When GdI2 (P2/c) is calculated with r²SCAN+rVV10, the largest atomic moment is 7.29 μB, the magnetisation is 0.00 T, the size of the spin polarisation at Fermi level is 0.0 % and the lead of parallel spins over the best other order is -5.8 meV per magnetic atom. In experiments on GdI2 (P63/mmc), the saturation moment per atom is 2.443 μB (powder, magnetisation). We ran DFT-r2SCAN on the Ca-Mn-Ga compound Ca2Mn5Ga3 (#139) and found that its computed band gap is 0.00 eV.